Crystal	Space group	Case	Method	Remark	Calculated bandgap [eV]	expt.
zinc-blende AlAs	-	-	DD-RSH-CAM	-	2.15	band gap = 2.16 eV (cubic, indirect)
monoclinic Pd2InF8	C2/m	-	DFT (PBEsol)	-	0.00	-
GeSi2	I-4m2	-1.2% uniaxial strain along [001]	DFT (LDA)	-	0.26	-
Al5AgS8	F-43m	-	optB86b-vdW	-	1.47	-
GaAl4N5	Imm2	+0.5% uniaxial strain along [100]	r2SCANh	-	4.47	-
orthorhombic BaZnTe2O7	Ama2	at a pressure of 2.5 GPa	hybrid DFT (HSE06)	-	3.77	-
rhombohedral Sc2In2AlN5	R-3m	at a pressure of 3 GPa	DFT (r2SCAN)	-	1.83	-
hexagonal YTlSe2	P6_3/mmc	-2% biaxial strain parallel to (0001)	GLLB-SC	-	2.41	-
tetragonal SrHfO3	-	-	HISS	-	6.55	SrHfO3 (cubic perovskite, Pm-3m): band gap = 6.1 eV
trigonal MgBe2As2	P-3m1	-	DFT (PBEsol)	-	0.33	-
monoclinic CuGeSiP3	Cm	-	hybrid DFT (HSE06)	doubtful	0.39	-
orthorhombic Mn2SnS4	Cmmm	strained +2.25% in shear between [010] and [100]	DFT (LDA)	-	0.00	-
NaSrLaBr6	P3	-	WC	-	3.14	-
tetragonal Ru2FePd5	I4/mmm	-	hybrid DFT (HSE06)	not the ground state	0.00	-
tetragonal YNbO4	-	+2.4% (001) biaxial strain, out-of-plane dimension fixed	r2SCAN-L	-	3.88	unstrained YNbO4 (monoclinic fergusonite, C2/c): band gap = 4.56 eV (powder, 300 K, diffuse reflectance)
tetragonal AgCuAl2S4	I-42m	-	hybrid DFT (HSE06)	-	2.60	-
Ca2YS3	P-3m1	-3% uniaxial strain along [0001]	mBEEF	-	0.00	-
orthorhombic Y2Mn2IrRuGe4	C222	-	hybrid DFT (HSE06)	-	0.00	-
LiNbO3-type ZnGeO3	R3c	-	DFT (LDA)	-	1.81	-
Sb2Se3	P-1	on the lattice of Sb2S3	HSE06+D3(BJ)	-	1.48	unstrained Sb2Se3 (orthorhombic, Pnma): band gap = 1.2 eV (0 K, approximate)
cubic TiGe	P2_13	constrained to the CrGe lattice	DFT (PBEsol)	-	0.00	-
rhombohedral YAl3O6	R3	+2.25% uniaxial strain parallel to [0001]	HISS	-	8.20	-
tetragonal SrCaMo2O8	I-4	-	GW (G₀W₀@r2SCAN)	-	5.79	-
orthorhombic Ge	Cmmm	-	hybrid DFT (HSE06)	-	0.00	-